| compound | symmetry | case | method | remark | result | experiment |
|---|---|---|---|---|---|---|
| MnZrO3 | R3c | - | rigid-ion Morse (force field) | not the ground state | elastic constant C44 117.7 GPa; maximum zone-centre vibrational frequency of the computational cell 872.5 1/cm; Hill-averaged Poisson ratio 0.276; polycrystalline P-wave velocity 7.591 km/s; shear sound speed (polycrystalline) 4.224 km/s; Debye characteristic temperature from elastic data 605.7 K | - |
| Co3PtSi4 | R3 | - | GFN1-xTB (tight binding) | - | elastic constant C44 57.03 GPa; Hill-averaged Poisson ratio 0.346; polycrystalline P-wave velocity 5.153 km/s; shear sound speed (polycrystalline) 2.498 km/s; Debye characteristic temperature from elastic data 359.4 K | - |
| TaWS8 | P422 | - | PET-OMat-S (machine-learned potential) | - | elastic constant C44 38.23 GPa | - |
| α-lithium aluminum oxide | - | - | rigid-ion Morse (force field) | - | elastic constant C44 77.45 GPa; Hill-averaged Poisson ratio 0.261; polycrystalline P-wave velocity 9.775 km/s; shear sound speed (polycrystalline) 5.561 km/s; Debye characteristic temperature from elastic data 922.4 K | LiAlO2 (phase not stated): Debye temperature 676 K (calorimetric, low-temperature heat capacity) |
| AlHfN2F | P-6m2 | - | PET-MAD-S 1.6 (machine-learned potential) | - | elastic constant C44 35.62 GPa; Hill-averaged Poisson ratio 0.338; polycrystalline P-wave velocity 6.194 km/s; shear sound speed (polycrystalline) 3.068 km/s; Debye characteristic temperature from elastic data 456.9 K | - |
| InGaPSb | R3m | - | optB88-vdW | - | elastic constant C44 24.66 GPa; Hill-averaged Poisson ratio 0.265; hardness (Vickers, empirical estimate) 4.317 GPa; polycrystalline P-wave velocity 4.265 km/s; shear sound speed (polycrystalline) 2.414 km/s; Debye characteristic temperature from elastic data 261.5 K | - |
| MgCdZn2O4 | P3m1 | P3m1 order with 30% unlike pairs | SevenNet-0 (machine-learned potential) | - | elastic constant C44 26.94 GPa; maximum zone-centre vibrational frequency of the computational cell 566.1 1/cm; energy difference ΔE with respect to the P3m1 arrangement having 40% dissimilar-atom pairs 2.492 meV atom⁻¹ | - |
| SnSi6C4Ge3 | R3m | - | MACE-MPA-0 (machine-learned potential) | - | elastic constant C44 1.73 GPa | - |
| CoAgCu | P3m1 | - | MACE-MPA-0 (machine-learned potential) | - | elastic constant C44 34.90 GPa; Hill-averaged Poisson ratio 0.342; polycrystalline P-wave velocity 4.429 km/s; shear sound speed (polycrystalline) 2.173 km/s; Debye characteristic temperature from elastic data 302.7 K | - |
| tin | I4/mmm | - | PBE | doubtful | elastic constant C44 16.50 GPa; Hill-averaged Poisson ratio 0.280; hardness (Vickers, empirical estimate) 2.502 GPa; polycrystalline P-wave velocity 3.294 km/s; shear sound speed (polycrystalline) 1.821 km/s; Debye characteristic temperature from elastic data 177.4 K | Sn (I41/amd): Poisson's ratio 0.34 (polycrystal, rolled), Vickers hardness 0.0647 GPa (polycrystal, load 0.49 N, 298 K, Vickers microhardness); Sn (phase not stated): Debye temperature 200 K (metallic tin); Sn (white, I41/amd): longitudinal speed of sound 3.3 km/s (298 K); Sn (β-Sn (white), I41/amd): transverse speed of sound 1650 m/s (293 K) |
| Nb4CN3 | R-3m | - | PET-OMAD-S (machine-learned potential) | - | elastic constant C44 184.8 GPa | - |
| Al2AsSb | R3m | - | PET-MAD-S 1.6 (machine-learned potential) | - | elastic constant C44 30.46 GPa | - |
| fluorite hafnia | - | - | LDA | - | elastic constant C44 77.03 GPa; Hill-averaged Poisson ratio 0.310; polycrystalline P-wave velocity 6.381 km/s; shear sound speed (polycrystalline) 3.346 km/s; Debye characteristic temperature from elastic data 510.6 K | HfO2 (P21/c): Debye temperature 484 K (polycrystal, from elastic constants, from sonic-resonance elastic moduli); HfO2 (phase not stated): Poisson's ratio 0.2 |
| rhombohedral LaAlO3 | R-3c | - | PET-OMat-S (machine-learned potential) | - | elastic constant C44 107.7 GPa; Hill-averaged Poisson ratio 0.237; polycrystalline P-wave velocity 7.239 km/s; shear sound speed (polycrystalline) 4.250 km/s; Debye characteristic temperature from elastic data 628.0 K | C44 121 GPa (Brillouin scattering and ultrasound) |
| Sn3Ge3N8 | P-6 | - | SevenNet-l3i5 (machine-learned potential) | - | elastic constant C44 43.86 GPa; Hill-averaged Poisson ratio 0.304; hardness (Vickers, empirical estimate) 7.786 GPa; polycrystalline P-wave velocity 5.780 km/s; shear sound speed (polycrystalline) 3.070 km/s; Debye characteristic temperature from elastic data 415.3 K | - |
| GaYP2 | P3m1 | - | PBE | - | elastic constant C44 -1.72 GPa | - |
| ruthenium metal | Fm-3m | - | PBEsol | - | elastic constant C44 276.1 GPa; Hill-averaged Poisson ratio 0.248; polycrystalline P-wave velocity 7.032 km/s; shear sound speed (polycrystalline) 4.073 km/s; Debye characteristic temperature from elastic data 567.2 K | Ru (A3, P63/mmc): Debye temperature 580 K; Ru (P63/mmc): longitudinal speed of sound 6.78 km/s (single crystal, 295 K); Ru (hcp, P63/mmc): Poisson's ratio 0.251, transverse speed of sound 3740 m/s |
| InAlSn2O6 | R3 | - | MACE-MPA-0 (machine-learned potential) | - | elastic constant C44 48.15 GPa; Hill-averaged Poisson ratio 0.348; polycrystalline P-wave velocity 5.714 km/s; shear sound speed (polycrystalline) 2.760 km/s; Debye characteristic temperature from elastic data 395.3 K | - |
| Zr3Si3N8 | R3 | - | PET-OMAD-S (machine-learned potential) | - | elastic constant C44 72.57 GPa; Hill-averaged Poisson ratio 0.293; polycrystalline P-wave velocity 7.333 km/s; shear sound speed (polycrystalline) 3.971 km/s; Debye characteristic temperature from elastic data 582.6 K | - |
| Sr3GeSe4 | Pm-3m | - | revPBE | - | elastic constant C44 19.00 GPa; Hill-averaged Poisson ratio 0.240; polycrystalline P-wave velocity 4.052 km/s; shear sound speed (polycrystalline) 2.369 km/s; Debye characteristic temperature from elastic data 250.6 K | - |
| TaWMo3As5 | P3m1 | - | PET-OMAD-S (machine-learned potential) | - | elastic constant C44 145.9 GPa | - |
| Ni5Hg4Ga | P4/m | - | PET-OMat-S (machine-learned potential) | - | elastic constant C44 47.84 GPa | - |
| Hf2WMoN4 | P4mm | - | PET-OMat-S (machine-learned potential) | - | elastic constant C44 75.47 GPa; Hill-averaged Poisson ratio 0.313; polycrystalline P-wave velocity 5.865 km/s; shear sound speed (polycrystalline) 3.061 km/s; Debye characteristic temperature from elastic data 459.6 K | - |
| ilmenite-type zinc metastannate | - | - | PET-OMat-S (machine-learned potential) | - | elastic constant C44 19.26 GPa | - |